Simulation summary

HfN4NbRuTi (P2/m) by PET-OMat-S (machine-learned potential) → Hill-averaged shear modulus GH 101.8 GPa, Hill-averaged Young's modulus 270.8 GPa, Poisson's ratio from the Hill-averaged bulk and shear moduli 0.331, polycrystalline P-wave velocity 6.575 km s⁻¹, polycrystalline shear wave velocity 3.305 km s⁻¹, Debye characteristic temperature from elastic data 502.1 K
zincospiroffite (O8Te3Zn2), (001) biaxial strain, ε = +2% by PET-OMat-S (machine-learned potential) → volume per atom 16 Å³ per atom [measured: unstrained O8Te3Zn2 (C2/c): volume 14.82 Å³/atom (diffraction)]
C5WZr4 (R-3m), +2% (0001) biaxial strain, out-of-plane dimension fixed by LAK → D(E) averaged from about 0.2 eV below to about 0.2 eV above EF 0.205 states/eV per atom
BInN2 (R3m) by GGA-PBE (remark: doubtful) → static εr 75
H2MgO5Te (C2/c) by HSE03 → computed bandgap energy 4.0 eV
AgNiPt2 (R-3m), fixed NiAgCu2 cell by GGA-PBEsol → total magnetic moment per atom 0.2 μB/atom
CdPbTe2 (R-3m), (11-20) biaxial strain, ε = +0.5% by GGA-PBEsol → c-axis lattice parameter 21.54 Å, density ρ 7.955 g/cm3, mean nearest-neighbor separation 3.056 Å, distance from tellurium to the closest atom in its first coordination shell 3.007 Å, maximum first-shell Te–neighbour separation r_max 3.210 Å, ε⊥ (normal to the (11-20) plane) -0.486 %
zirconium nitride (ZrN) (P6_3/mmc) by GGA-PBEsol → D(E) averaged from about 0.2 eV below to about 0.2 eV above EF 0.369 states/eV per atom
Mo3S8Zr (P-6m2) by r2SCAN+rVV10 → D(E) averaged from about 0.4 eV below to about 0.4 eV above EF 0.135 states/eV per atom
germanium disulfide (GeS2) (Pa-3) by GGA-PBE → density ρ 4.106 g/cm3, mean nearest-neighbor separation 2.475 Å, cell parameter a 6.048 Å, mean distance between the germanium site and the 6 closest atoms 2.475 Å [measured: GeS2 (phase not stated): density 2.94 g/cm³ (287 K)]
Co6MoNb (P-6m2) by GGA-PBEsol → volume per atom 11 Å³ per atom
AsLaTe (Pnma) by GGA-PBE (remark: doubtful: the gap is so narrow that the bands may be crossed or inverted) → computed Eg^dir 0.181 eV
NbO5Ta (Cm), (001) biaxial strain, ε = -2.25% by HSE06@PBE → computed bandgap energy 4.9 eV
GaN3ScY (P3m1), (0001) biaxial strain, ε = -1% by GGA-PBE (remark: without LO-TO splitting) → highest Γ-point phonon frequency 609 1/cm
Cs5Cl3Br2 (Cmmm), -1% uniaxial strain along [010] by GGA-PBEsol → mh* (harmonic average over directions) 1.237 m_e, elastic strain energy 0.318 meV/atom, uniaxial stress σ (positive in tension) -0.248 GPa
CdI2-type magnesium iodide, +2% (0001) biaxial strain, out-of-plane dimension fixed by PBE+D3(BJ) → mh* (harmonic average over directions) 0.638 m_e, elastic strain energy 4.887 meV/atom, average in-plane normal stress (+ tensile, − compressive) 1.147 GPa